Crystal  Space group  Case  Theory  Remark  Result  measured
tetragonal PtMg₂BaSi  I4mm  -  DFT-PBEsol  -  formation energy -0.56 eV/atom  -
rhombohedral FeRbF₆  R3̄m  -  r2SCAN+rVV10  -  orientationally averaged effective hole mass (harmonic average) 3.904 m0; maximum spin magnetic moment on a single atom 2.402 Bohr magnetons  -
w-BN  -  +2.25% shear strain between [1-100] and [11-20]  non-SCC DFTB (tight binding)  without LO-TO splitting  top zone-centre optical mode 966 cm-1  unstrained BN (hexagonal, AA' stacking, P63/mmc): highest zone-centre phonon = 1366 cm⁻¹ (Raman spectroscopy)
monoclinic Hg₂Zn₃CdS₅Se  Cm  +1.2% biaxial strain in the (001) plane  r2SCANh+SOC  -  cell volume per atom 23.1 Å^3/atom  -